Calculated properties

thallium tetracyanoborate in C2/c; HSE06 hybrid DFT; computed width of the largest electronic gap close to EF: 6.600 eV; computed energy of the lowest unoccupied state relative to the highest occupied state: 6.600 eV
CdHg3STe3 in R3m; HSE06 hybrid DFT; computed width of the largest electronic gap close to EF: 0.289 eV; computed energy of the lowest unoccupied state relative to the highest occupied state: 0.289 eV
RhTe6Br3 in R-3c, Se substitutional on Br, 1 out of 12; HSEsol; computed width of the largest electronic gap close to EF: 1.279 eV; total spin magnetic moment of the cell: 1 μB; largest single-site spin moment (m_max): 0.193 μB
Zn7S4Se3 in R3m, P substitutional on Se (site 1 of 3), 1 out of 9; r2SCAN meta-GGA; computed width of the largest electronic gap close to EF: 1.870 eV; computed energy of the lowest unoccupied state relative to the highest occupied state: 0.000 eV
KGaSb4 in Pnma, neutral K vacancy, 48-atom cell; HSE06 hybrid DFT; computed width of the largest electronic gap close to EF: 0.591 eV; computed energy of the lowest unoccupied state relative to the highest occupied state: 0.000 eV
P2WO8 in C2/m, As substitutional on P (site 1 of 2), dopant: As, 25%; DD-r2SCANH; computed width of the largest electronic gap close to EF: 5.109 eV; computed energy of the lowest unoccupied state relative to the highest occupied state: 5.109 eV
rock-salt YN in Fm-3m, C substituting for N, 1 in 16; HSE12s; computed width of the largest electronic gap close to EF: 0.503 eV; computed energy of the lowest unoccupied state relative to the highest occupied state: 0.000 eV; total spin magnetic moment of the cell: 0.989 μB; largest single-site spin moment (m_max): 0.330 μB; vs observed: undoped YN (Fm-3m): band gap 1.5 eV
Ba2HgPSb in P-1, neutral Hg monovacancy, calculated in a cell of 30 atoms; GW (G₀W₀@PBEsol); computed width of the largest electronic gap close to EF: 0.906 eV; computed energy of the lowest unoccupied state relative to the highest occupied state: 0.906 eV
HfZr3S7Se in P3m1, neutral Se-on-S antisite (site 3 of 7), 36-atom cell; HSE06+D3(BJ); computed width of the largest electronic gap close to EF: 1.208 eV; computed energy of the lowest unoccupied state relative to the highest occupied state: 1.208 eV
AgTlSnF6 in P312; HSE06 hybrid DFT; computed width of the largest electronic gap close to EF: 4.543 eV; computed energy of the lowest unoccupied state relative to the highest occupied state: 4.543 eV
In3GaAl2Sb6 (indium gallium aluminum antimonide) in P2, neutral Sb monovacancy (next to 1 Al, 1 Ga and 2 In), calculated in a cell of 24 atoms; TM; computed width of the largest electronic gap close to EF: 0.206 eV; computed energy of the lowest unoccupied state relative to the highest occupied state: 0.000 eV
Bi2S2Te in R3m, Ti substitutional on Bi (next to 3 S and 3 Te), 1 out of 14; DD-r2SCANH (remark: doubtful: the k-mesh, or the interpolation on it, may be too coarse); computed width of the largest electronic gap close to EF: 0.839 eV; total spin magnetic moment of the cell: 1 μB; largest single-site spin moment (m_max): 0.355 μB
InAl3N3P in Pm, neutral antisite P on the N sublattice (site 3 of 3), calculated in a cell of 32 atoms; r2SCAN+D3(BJ); computed width of the largest electronic gap close to EF: 0.634 eV; computed energy of the lowest unoccupied state relative to the highest occupied state: 0.634 eV
WMoS4 in P-6m2, Bi substituting for S (next to 3 Mo), 1 in 16; HSE12; computed width of the largest electronic gap close to EF: 0.912 eV; computed energy of the lowest unoccupied state relative to the highest occupied state: 0.039 eV; total spin magnetic moment of the cell: 1 μB; largest single-site spin moment (m_max): 0.154 μB; vs observed: undoped WMoS4 (alloy, P63/mmc): band gap 1.4 eV (photoluminescence at ambient conditions)
YTl2BiS4 (yttrium thallium bismuth sulfide) in P2/m, neutral antisite S on the Bi sublattice, calculated in a cell of 32 atoms; mBEEF; computed width of the largest electronic gap close to EF: 0.999 eV; computed energy of the lowest unoccupied state relative to the highest occupied state: 0.000 eV
Zn-kapellasite (H6Cu3ZnO6Cl2), Fe substitutional on Cu, 1 out of 6; DFT (PBEsol) (remark: doubtful: the result may have an error that comes from the set-up or the analysis); computed width of the largest electronic gap close to EF: 0.664 eV
RaPdO3 (radium palladium oxide) in P6_3mc; HSE06 hybrid DFT; computed width of the largest electronic gap close to EF: 3.170 eV; computed energy of the lowest unoccupied state relative to the highest occupied state: 3.170 eV
LiLuC2O6 in R-3; MGGAC; computed width of the largest electronic gap close to EF: 5.564 eV; computed energy of the lowest unoccupied state relative to the highest occupied state: 5.564 eV
Sr2CuO2At in R-3m, Co substitutional on Cu, 1 out of 4; RS-DDH; computed width of the largest electronic gap close to EF: 3.764 eV; computed energy of the lowest unoccupied state relative to the highest occupied state: 3.764 eV; total spin magnetic moment of the cell: 2 μB; largest single-site spin moment (m_max): 1.980 μB
Ag2ZnSiTe4 in I-4, Ga substitutional on Si, 1 out of 5; r2SCAN meta-GGA; computed width of the largest electronic gap close to EF: 1.035 eV; computed energy of the lowest unoccupied state relative to the highest occupied state: 0.000 eV
HgZnSe2 (mercury zinc selenide) in P1, neutral antisite Zn on the Hg sublattice (site 1 of 2), calculated in a cell of 32 atoms; TASK; computed width of the largest electronic gap close to EF: 1.101 eV; computed energy of the lowest unoccupied state relative to the highest occupied state: 1.101 eV
Cd2SnSiAs4 in I-4, Pb substituting for Sn, 1 in 4; HSE06 hybrid DFT; computed width of the largest electronic gap close to EF: 0.701 eV; computed energy of the lowest unoccupied state relative to the highest occupied state: 0.701 eV
thortveitite (Sc2Si2O7) in C2/m, V substituting for Si, 1 in 8; BEEF-vdW (remark: doubtful); computed width of the largest electronic gap close to EF: 2.846 eV
chalcopyrite zinc germanium arsenide, Si substitutional on Zn, 1 out of 16; r2SCAN meta-GGA; computed width of the largest electronic gap close to EF: 0.376 eV; computed energy of the lowest unoccupied state relative to the highest occupied state: 0.000 eV; vs observed: undoped ZnGeAs2 (I-42d): band gap 1.15 eV
Ca4AsBiO in I4mm, F substitutional on O, 1 out of 5; r2SCAN meta-GGA; computed width of the largest electronic gap close to EF: 1.505 eV; computed energy of the lowest unoccupied state relative to the highest occupied state: 0.000 eV
ilmenite-type zinc metastannate in R-3, Re substitutional on Zn, 1 out of 8; r2SCAN+D3(BJ)-ATM; computed width of the largest electronic gap close to EF: 1.518 eV; computed energy of the lowest unoccupied state relative to the highest occupied state: 0.705 eV; vs observed: undoped ZnSnO3 (R-3): optical gap 3.7 eV (at an unstated temperature, by optical absorption)
CrAsTe in P2_13, neutral antisite Te on the As sublattice, calculated in a cell of 24 atoms; HSE06 hybrid DFT; computed width of the largest electronic gap close to EF: 0.822 eV; computed energy of the lowest unoccupied state relative to the highest occupied state: 0.000 eV; total spin magnetic moment of the cell: 25 μB; largest single-site spin moment (m_max): 3.374 μB
Ac2PH2Br in P-3m1, Te substituting for Br, 1 in 4; HSE06 hybrid DFT; computed width of the largest electronic gap close to EF: 2.185 eV; computed energy of the lowest unoccupied state relative to the highest occupied state: 0.000 eV
lutetium tantalate in P2_1/c; r2SCAN+rVV10; computed width of the largest electronic gap close to EF: 4.156 eV; computed energy of the lowest unoccupied state relative to the highest occupied state: 4.156 eV
α-BaHfP2O8; r2SCAN+rVV10; computed width of the largest electronic gap close to EF: 5.651 eV; computed energy of the lowest unoccupied state relative to the highest occupied state: 5.651 eV
GaAl5As3Sb3 in Pm; HSE06 hybrid DFT; computed width of the largest electronic gap close to EF: 1.434 eV; computed energy of the lowest unoccupied state relative to the highest occupied state: 1.434 eV
W2STe3 in Pmn2_1, Cl substitutional on S, 1 out of 4; DFT-LDA; computed width of the largest electronic gap close to EF: 0.444 eV; computed energy of the lowest unoccupied state relative to the highest occupied state: 0.000 eV